Calculated properties

When Cu₂HgPbS₃Se [P1, #1] (P1 order with 50% unlike pairs) is calculated with DFT-r2SCAN, the average volume per atom is 23.0 Å^3/atom.
We ran rVV10 on Nb₈Rh [I4/mmm, #139] and found that its average volume per atom is 18.0 Å^3/atom.
We ran DFT-PBEsol on Hf₃Co₂Ni₂Si₅ [Pmm2, #25] (at 4 GPa) and found that its average volume per atom is 14.7 Å^3/atom.
When Rb₂FeBr₅ [I4mm, #107] is calculated with PET-OMat-S (machine-learned potential) (remark: not the ground state), the average volume per atom is 38.5 Å^3/atom.
We ran DFT-r2SCAN on CrB-type YGe and found that its average volume per atom is 22.7 Å^3/atom.
We ran DFT-r2SCAN on barium difluoride [P4/nmm, #129] (-0.5% uniaxial strain along [110]) and found that its average volume per atom is 18.1 Å^3/atom. As measured, unstrained BaF2 (Fm-3m) has a volume of 19.86 Å³/atom (diffraction).
When Zr₄FeAl₂O [P3̄m1, #164] is calculated with DFT-PBEsol, the average volume per atom is 17.0 Å^3/atom.
We ran DFT-PBEsol on CaPdP [P6₃/mmc, #194] (+2% biaxial strain in the (10-10) plane) and found that its average volume per atom is 19.9 Å^3/atom.
We ran DFT (LDA) on LiLuS₂ [R3̄m, #166] (-3% biaxial strain in the (0001) plane) and found that its average volume per atom is 17.3 Å^3/atom.
When MoCo2Ti [I4/mmm] (at 10 GPa) is calculated with PET-MAD-S 1.6 (machine-learned potential), the average volume per atom is 12.2 Å^3/atom.
When diplatinum silicide [P6̄2m, #189] is calculated with PET-OMat-S (machine-learned potential), the average volume per atom is 14.9 Å^3/atom. When Pt2Si (I4/mmm) is measured, the volume is 15.49 Å³/atom (diffraction).
When PtNb₂Se₆ [C2/m, #12] (-0.8% biaxial strain in the (010) plane) is calculated with r²SCAN+D3(BJ), the average volume per atom is 21.7 Å^3/atom.